InGaSe2 (R3m) | HSE06@PBE | computed minimum direct band gap: 0.913 eV
HInO2 (Pmn21), Va_H[0] defect, 32-atom cell | GGA-PBEsol | computed largest eigenvalue gap in the neighborhood of the Fermi level: 0.916 eV | computed HOMO-LUMO energy gap ΔE_HL: 0.626 eV [measured: HInO2 (Pmn21): optical gap 3.7 eV (at an unstated temperature, by diffuse reflectance, on a powder)]
W, (111) surface, 5.5 Å film | revPBE | average DOS within approximately ±0.2 eV of the Fermi level: 0.795 states/eV per atom
LaZn2InAs (P4/nmm), (100) surface, 4.7 Å film | GGA-PBE | average DOS within approximately ±0.2 eV of the Fermi level: 0.521 states/eV per atom
Pb2SSe (R-3m), (11-20) surface, 8.6 Å film | HSE06 hybrid DFT | ionization potential: 5.11 eV
beta-Ti3Au (Pm-3n), Cu_Au defect, 1 in 8 | GGA-PBEsol | average DOS within approximately ±0.4 eV of the Fermi level: 1.115 states/eV per atom
Sn4S5TeSe2 (Cm), Bi substituting for S (site 4 of 4), 1 in 10 | r2SCAN meta-GGA | unit cell dimension a: 13.55 angstrom | b-axis length: 7.732 angstrom | unit-cell parameter c: 7.799 angstrom | average of the 3 shortest interatomic distances from the doping site: 2.884 angstrom | relative change in mean atomic volume: 5.812 %
Y2Zr2O7 (Fd-3m), neutral Y vacancy, 44-atom cell, from the pure elements | r2SCAN+D3(BJ)-ATM (remark: doubtful: it includes the strain energy of another functional's geometry) | defect formation enthalpy ΔH_f: 15.38 eV